1. TiNbCoAl5 (P4/mmm): SevenNet-l3i5 (machine-learned potential) B_0 124 GPa
2. ordered Sn0.5Ge0.5Sb2Te4, 2D form: DFT (PBE) cell parameter a 4.323 angstrom, length of lattice vector b 7.508 angstrom, average distance from each atom to its closest neighbor 3.021 angstrom, z_max − z_min of the atomic positions 11.02 angstrom
3. Zr2TiSnS8 (P2/m, monoclinic), -0.75% uniaxial strain along [100]: PBE+D3(BJ) maximum first-shell Ti–neighbour separation r_max 2.462 angstrom, mean transverse strain ε_trans 0.164 %
4. Mo2Co (Fm-3m, cubic): SevenNet-0 (machine-learned potential) (remark: without LO-TO splitting) highest-frequency Γ mode without LO–TO splitting 150 1/cm
5. C15 HfW2, +3% uniaxial strain along [111], other dimensions held: PET-OMat-S (machine-learned potential) energy relative to the unstrained structure 16.65 meV atom⁻¹, σ (uniaxial, tension positive) 9.464 GPa
6. ordered Si0.125Ge0.875 (P3m1, trigonal), -4.5% uniaxial strain along [0001]: DFT-LDA (remark: without LO-TO splitting) highest-frequency Γ mode without LO–TO splitting 418 1/cm
7. cubic perovskite caesium cadmium fluoride: WC (remark: without LO-TO splitting) highest-frequency Γ mode without LO–TO splitting 400 1/cm
8. PbTiO3 (lead(II) titanate) (Amm2, orthorhombic): DFT (PBE) volume 13.1 Å^3/atom; vs measured: PbTiO3 (P4mm): volume 12.62 Å³/atom (298 K, diffraction)
9. ordered W0.5Mo0.5S2, 2D form, -2% uniaxial strain along a shortest lattice vector: HSE06@PBE calculated min. direct gap 2.425 eV
10. NbPtSe4 (P2/m): GFN1-xTB (tight binding) average DOS within approximately ±0.2 eV of the Fermi level 1.083 states/eV per atom, Hill shear modulus 21.73 GPa, Hill-averaged Young's modulus 58.78 GPa
11. Y2ReO5 (P4/n, tetragonal): MACE-MPA-0 (machine-learned potential) formation energy from the elements -2.95 eV atom⁻¹
12. Pt4Pd (R-3m, rhombohedral): PET-MAD-S 1.6 (machine-learned potential) B_0 205 GPa
13. Na3Cr3GeO8 (P2/m), +2% uniaxial strain along [010], other dimensions held: PET-OMat-S (machine-learned potential) energy relative to the unstrained structure 3.745 meV atom⁻¹, σ (uniaxial, tension positive) 5.213 GPa
14. wurtzite lithium fluoride (P63mc, hexagonal): PBE+D3 volume 10.0 Å^3/atom; vs measured: LiF (Fm-3m): volume 8.17 Å³/atom (diffraction)
15. Pb4SSe2Te (R3m), +0.5% biaxial strain in the (0001) plane: GFN1-xTB (tight binding) volume 26.3 Å^3/atom
16. Ga5NP4 (R3m, rhombohedral): GFN1-xTB (tight binding) (remark: without LO-TO splitting) highest-frequency Γ mode without LO–TO splitting 432 1/cm
17. Bi3Sb5 (R3m): DFT (PBE) volume 33.9 Å^3/atom
18. NaNiSe2 (C2/c, monoclinic), -1% biaxial strain in the (001) plane: DFT (PBE) volume 22.2 Å^3/atom
19. Rh2O3(II)-type diindium trioxide: DFT (PBE) maximum first-shell In–neighbour separation r_max 2.328 angstrom
20. FeCoCu (P3m1, trigonal): DFT (PBEsol) density ρ 9.127 g cm⁻³, average distance from each atom to its closest neighbor 2.444 angstrom, cell parameter a 2.465 angstrom, unit-cell parameter c 6.163 angstrom, mean distance between the copper site and the 12 closest atoms 2.499 angstrom
21. rock-salt LiCl (Fm-3m), +1% biaxial strain in the (001) plane: PET-MAD-S 1.6 (machine-learned potential) energy relative to the unstrained structure 0.673 meV atom⁻¹, average in-plane normal stress (+ tensile, − compressive) 0.632 GPa
22. HfZrS4, sheet, +0.8% uniaxial strain along a shortest lattice vector: DFT (PBEsol) cell parameter a 3.642 angstrom, length of lattice vector b 6.245 angstrom, average distance from each atom to its closest neighbor 2.531 angstrom, z_max − z_min of the atomic positions 2.888 angstrom, shortest Hf–neighbor distance in the first coordination shell 2.523 angstrom, maximum first-shell Hf–neighbour separation r_max 2.534 angstrom
23. Co2PdSi6 (P-3m1, trigonal): r2SCAN meta-GGA (remark: doubtful: it includes the strain energy of another functional's geometry) formation energy from the elements -0.34 eV atom⁻¹
24. Ta2Nb3TiC6 (Pm), -3.6% uniaxial strain along [010]: PET-OMat-S (machine-learned potential) volume 11.0 Å^3/atom
25. Mn2AlSb (P21, monoclinic), +2% uniaxial strain along [001]: DFT (PBEsol) magnetization M 1.08 μB per atom
26. ordered Ga0.5Al1.5BN3 (P3m1, trigonal), at 12 GPa: GW (G₀W₀@PBE) calculated min. direct gap 5.419 eV
27. In2AlP2Sb (Imm2, orthorhombic), -1% uniaxial strain along [001]: r2SCAN meta-GGA cell parameter a 4.217 angstrom, length of lattice vector b 4.266 angstrom, unit-cell parameter c 17.79 angstrom, density ρ 4.570 g cm⁻³, average distance from each atom to its closest neighbor 2.534 angstrom, shortest Al–neighbor distance in the first coordination shell 2.439 angstrom
28. SnS2, sheet: PBE0@PBE E_vac − E_VBM 7.64 eV
29. LaIrP (I41md, tetragonal), -1.5% biaxial strain in the (110) plane: DFT (PBEsol) lowest optical phonon frequency at Γ (imaginary shown as negative) 79.82 1/cm
30. Rb2TiF6 (rubidium hexafluorotitanate(IV)) (P-3m1, trigonal): DFT (PBE) elastic constant C33 30.68 GPa, elastic constant C44 6.11 GPa, Poisson's ratio from the Hill-averaged bulk and shear moduli 0.315, longitudinal sound velocity v_l (polycrystalline) 3.062 km/s, transverse acoustic velocity v_T in polycrystalline form 1.592 km/s, Debye temperature from elastic constants 204.9 K
31. MnPtGe (P63/mmc, hexagonal), spins alternating (10-10) planes: DFT (PBE) volume 15.2 Å^3/atom
32. cubic lead hafnium oxide: TPSS volume 14.1 Å^3/atom; vs measured: PbHfO3 (Pbam): volume 14.12 Å³/atom (diffraction)